DFT results

r2SCAN+rVV10 predicts that KOH·2H2O (Pmm2) has a volume of 8.5 Å³ per atom.
r2SCAN+rVV10 predicts that Rb2BaI4 (I-42d) has a volume of 43.2 Å³ per atom.
When Ti2Ni (Fd-3m) is measured, the volume is 14.94 Å³/atom (diffraction). PBE predicts that Ti2Ni (Fddd) has a volume of 15.0 Å³ per atom.
Experiment gives Ba3P14 (P21/c) a volume of 24.94 Å³/atom (diffraction). r2SCAN+rVV10 gives Ba3P14 (R32) a volume of 26.2 Å³ per atom.